Simulation summary

## ordered Mg0.25Cd0.75Te (space group P3m1)
DFT-r2SCAN results
volume per atom: 34.9 Å^3/atom

## RuSi2Al6 (space group P-62m)
PET-OMat-S (machine-learned potential) results
remark: without LO-TO splitting
maximum zone-center phonon frequency (no LO-TO splitting): 352 1/cm

## Ag2ZnGa2 (space group P-3m1)
MACE-MPA-0 (machine-learned potential) results
volume per atom: 18.8 Å^3/atom

## Si4C3Ge (space group Pmm2), at 6 GPa
LAK results
volume per atom: 12.1 Å^3/atom

## K2Na2SSe (space group P4mm)
DFT-PBEsol results
volume per atom: 26.9 Å^3/atom

## TiCoPtGa (space group I-4m2), under an applied pressure of 2 GPa
DFT-r2SCAN results
remark: without LO-TO splitting
maximum zone-center phonon frequency (no LO-TO splitting): 293 1/cm

## Hf2TaVS4Se4 (space group C2/m)
r²SCAN+D3(BJ) results
volume per atom: 22.3 Å^3/atom

## PtIr2Cu3 (space group P-6m2), same cell size and shape as PtNi2Cu3
DFT-r2SCAN results
lowest zone-center optical phonon frequency (negative if imaginary): 51.20 1/cm

## ordered W0.25Mo0.75 (space group P4/nmm)
N12 results
remark: doubtful
density of electronic states g(E) within roughly 0.2 eV on either side of the Fermi level: 0.525 states/eV per atom

## PdPtIn2 (space group Fm-3m)
MACE-MPA-0 (machine-learned potential) results
remark: without LO-TO splitting
maximum zone-center phonon frequency (no LO-TO splitting): 137 1/cm

## KLiBe2Sb2 (space group P-3m1)
mBEEF results
directionally averaged hole effective mass (harmonic mean): 0.304 m_0

## Ga3AlP2As2 (space group Pmm2), under an applied pressure of 0.5 GPa
DFT-PBEsol results
lowest zone-center optical phonon frequency (negative if imaginary): 67.79 1/cm

## ZrIr2Zn (space group P4/mmm), -0.75% biaxial strain parallel to (110)
DFT-PBEsol results
volume per atom: 15.1 Å^3/atom

## Ba2SH2 (space group P-3m1)
DFT (LDA) results
bulk modulus K: 40 GPa

## GaAl3N2Sb2 (space group P3m1)
RPA@r²SCAN results
heat of formation: -0.33 eV atom⁻¹

## trigonal BaSi2 (space group P-3m1), +1.8% shear strain between [0001] and [1-100]
DFT-PBEsol results
remark: without LO-TO splitting
maximum zone-center phonon frequency (no LO-TO splitting): 419 1/cm
experimental value: BaSi2 (orthorhombic, Pnma): highest zone-centre phonon = 486 cm⁻¹ (film, Raman microscopy)

## BaTiN2 (space group P4/nmm), same cell size and shape as BaHfN2
DFT-HSE06 results
calculated smallest valence-to-conduction band gap at the same k-point: 2.060 eV

## RbTaF3 (space group Pm-3m), -0.75% biaxial strain parallel to (001)
DFT-PBEsol results
volume per atom: 15.7 Å^3/atom

## LaCo2In2B (space group P4/mmm)
PET-OMat-S (machine-learned potential) results
volume per atom: 17.6 Å^3/atom

## In6Sb3Te2Se (space group C2/m), on the lattice of Y6Sb3Te2Se
TM results
calculated VBM–CBM gap: 0.00 eV

## ordered Ge0.75Si0.25 (space group P3m1), -2% biaxial strain parallel to (0001)
PET-OMat-S (machine-learned potential) results
volume per atom: 22.1 Å^3/atom

## Li4Zn4AsP3 (space group Cm)
MACE-MPA-0+D3(BJ) (machine-learned potential) results
bulk modulus K: 77 GPa

## Al8PAs3Sb4 (space group R3m)
PET-MAD-S 1.6 (machine-learned potential) results
Hill-averaged shear modulus GH: 34.23 GPa
isotropic Young's modulus in the Voigt–Reuss–Hill (VRH) scheme: 86.12 GPa
elastic stiffness c11: 108.2 GPa
elastic stiffness c12: 36.73 GPa
elastic stiffness c13: 29.83 GPa
elastic stiffness c33: 124.6 GPa

## Mn2Co3Tl (space group Cmmm)
DFT-HSE06 results
remark: doubtful: it relaxed to a cell whose proportions differ from the given one's by over 8%
heat of formation: 0.00 eV atom⁻¹

## disodium diselenide (NaSe) (space group P-1)
DFT-r2SCAN results
remark: without LO-TO splitting
maximum zone-center phonon frequency (no LO-TO splitting): 244 1/cm

## lithium hexachlorohafnate (Li2HfCl6) (space group R-3)
optB88-vdW results
volume per atom: 22.0 Å^3/atom

## Au3In (space group Pmm2)
r²SCAN+rVV10+SOC results
density of electronic states g(E) within roughly 0.2 eV on either side of the Fermi level: 0.270 states/eV per atom
mean Fermi velocity ⟨vF⟩: 11.74 10⁵ m/s

## BaSr2CaSe4 (space group P2/m), -3% uniaxial strain along [100], other dimensions held
DFT-HSE06 results
⟨dNN⟩: 3.055 Å
shortest bond length from Sr to its first coordination sphere: 3.026 Å
distance from Sr to its farthest first-shell neighbor: 3.182 Å

## BaSrMg4Au2Ag2 (space group Amm2)
r²SCAN+SOC results
heat of formation: -0.44 eV atom⁻¹

## PbGe9 (space group I-4m2)
r²SCAN+rVV10 results
volume per atom: 24.2 Å^3/atom

## ordered AgCl0.75Br0.25 (space group I-42m), uniaxial strain ε = -1.5% along [001]
DFT-HSE06 results
calculated VBM–CBM gap: 2.62 eV

## Ca6Mg2O (space group Fm-3m)
SOGGA results
volume per atom: 29.0 Å^3/atom